crystal & symmetry & system & method & remark & result & experiment \\
\hline
SnPt2SSe5 & Cm & sheet, 1 layer & vdW-DF-cx & doubtful & EA 4.56 eV & - \\
HfTi2N3 & #15 & - & MACE-MPA-0 (machine-learned potential) & - & average volume per atom 10.4 Å³/atom & - \\
SnSi3C2Ge2 & #156 & Sb_Sn center, on 1 of 4 sublattice sites & GFN1-xTB (tight binding) & - & density of states within about 0.4 eV of the Fermi energy 0.162 states/eV per atom & - \\
GeSi3 & P3m1 & neutral Ge vacancy, 36-atom cell, Ge-rich & rSCAN & doubtful: it includes the strain energy of another functional's geometry & formation enthalpy 3.47 eV & - \\
(100) ε-Au3In surface & - & film thickness 7.1 Å & PBEsol & - & average nearest-neighbor distance 2.905 angstrom; extent of the slab's atomic coordinates along the surface normal 5.048 angstrom; smallest interatomic separation 2.871 angstrom & - \\
AlPO4 & I-4 & neutral P-on-Al antisite, under -1% of biaxial strain in the (001) plane, 48-atom cell & PBEsol & - & calculated widest band gap in the vicinity of the Fermi level 2.909 eV; calculated E_LUMO − E_HOMO 2.909 eV & undoped AlPO4 (phase not stated): optical gap 8.1 eV \\
MnFe2Ni3 & #10 & - & PBEsol & - & net magnetization 1.47 Bohr magnetons per atom & - \\
(11-20) IrCo2 surface & #164 & film thickness 5.3 Å & PBE & - & average nearest-neighbor distance 2.390 angstrom; extent of the slab's atomic coordinates along the surface normal 3.730 angstrom; smallest interatomic separation 2.343 angstrom & - \\
simple cubic Ge & - & neutral Ge_i center, 32-atom cell, μi = μi(pure element) & PBE & - & formation enthalpy 0.80 eV & - \\
GeTe & #72 & - & HSE06 & doubtful: the step to a band edge, which was taken from another method's bands, may not hold here & calculated energy gap 0.46 eV & GeTe (R3m): optical gap 0.8 eV (crystalline, approximate absorption edge, probably Burstein-shifted above the true gap) \\
(100) orthorhombic PtGe surface & - & film thickness 8.6 Å & LDA & - & WF 5.06 eV & - \\
IrCoAl2 & Fm-3m & (110) surface, 6.2 Å film & RPBE & - & density of states within about 0.2 eV of the Fermi energy 0.726 states/eV per atom & - \\
(11-20) Pb3SSe2 surface & #164 & film thickness 4.3 Å & PBE & - & EA 3.17 eV & - \\
Ni3S4 & #141 & neutral Va_Ni center (4-fold site), supercell size: 28 atoms & r²SCAN & - & density of states within about 0.4 eV of the Fermi energy 0.505 states/eV per atom & - \\
SnO2 & #186 & 2D form, thickness of 5 layers & r2SCAN+D3(BJ) & doubtful & E_vac − E_VBM 8.67 eV & SnO2 (rutile, P42/mnm): ionisation energy 8.5 eV \\
PbSn4Se5 & I4/mmm & (110) surface, 6.0 Å film & HSE03 & - & calculated energy gap 1.14 eV & - \\